Computed values

Ge8Te7S (R3m) by r2SCAN+rVV10, Reuss's bound at 300 K => B$_R$ (300 K, r2SCAN) 32.4 GPa
Sr$_3$AgZn (1 0 1) (P2$_1$/m, #11) by PBEsol => WF 2.5 eV
Ag$_3$Al (R3, #146) by r²SCAN => majority-minus-minority spin polarisation of the current 0.00 %, minimum plasma frequency over all directions 3.52 eV, highest Drude plasma frequency along any direction 3.53 eV, ρλ 29.1 10⁻¹⁶ Ω m², product of bulk resistivity and mean free path along the most favourable axis 29.1 10⁻¹⁶ Ω m², resistivity–mean free path product along the least favorable axis 29.2 10⁻¹⁶ Ω m²
ScInTe3 (Cmc21), gap: HSE06, wavelength: 1550, height: 310 by an index that was given by hand (remark: with an index that was given by hand) => minimum center-to-center spacing of two waveguides at a wavelength of 1550 nm 1090 nm, maximum principal index of refraction at λ = 1550 nm 3.25
Cd(OH)Cl (P6$_3$mc, #186) by HSE06+D3 => atomic volume 15 Å³ per atom; vs experiment: volume 14.87 Å³/atom (diffraction)
GaTe (R3m) by HSE06+D3 => atomic volume 29 Å³ per atom; vs experiment: GaTe (C2/m): volume 29.94 Å³/atom (diffraction)
CsSn$_2$(AsO$_4$)$_3$ (R-3c, #167) by HSE06 => calculated lowest direct bandgap 4.23 eV, ρ$_{calc}$ 4.68 g/cc, energy above the convex hull of competing phases -11 meV/atom
CaMg2Bi2 (P-3m1), temperature: 300, grain: 20 by PBEsol => largest principal value of the PBEsol BTE lattice thermal conductivity tensor at room temperature 4.14 W m-1 K-1, average κ$_L$ at room temperature without isotope scattering (PBEsol, phonon BTE) 3.95 W m-1 K-1, 4ph share of the total scattering rate of heat-carrying phonons in a PBEsol phonon BTE calculation at room temperature 14.3 %, Λ$_{50}$ (PBEsol phonon BTE, 300 K) 39.6 nm, κ$_L$ along a at room temperature (PBEsol, phonon BTE) 3.82 W m-1 K-1, b-axis lattice thermal conductivity κ$_{lat}$ at room temperature (PBEsol, phonon BTE) 3.82 W m-1 K-1; vs experiment: thermal conductivity 2.91 W/(m K) (polycrystal, 295 K, less the electrons' part, measured total less Wiedemann-Franz electronic part)
K2NiF4-type Sr$_2$CoO$_4$ by r²SCAN => ρ$_{calc}$ 5.53 g/cc, energy above the convex hull of competing phases 18 meV/atom, crystal binding energy relative to isolated atoms 5.09 eV per atom, electronic DOS g(E$_F$) 0.29 per eV per atom
Li$_3$Ta$_{12}$O$_{31}$ (Pm, #6) by r²SCAN => formation energy -3.0 eV per atom
ZnBeO2 (I-42d) by HSE06 => formation energy -2.1 eV per atom
MgCdZn$_2$Se$_4$ (I-42m, #121) by HSE06 => atomic volume 25 Å³ per atom
anti-K2NiF4-type Sr$_4$P$_2$O by r2SCAN+rVV10, averaged at 300 K => ⟨m$_h$*⟩ 1.16 m_e
Ba$_3$TaP$_3$O (Pnma, #62) by r2SCAN+rVV10 => bulk modulus B$_0$ 46 GPa
double perovskite Sr$_2$YSbO$_6$ by HSE06 => atomic volume 14 Å³ per atom
Sr$_5$Ag$_2$O$_8$ (0 0 1) (Immm, #71) by r²SCAN => E$_{surf}$ 0.7 J/m^2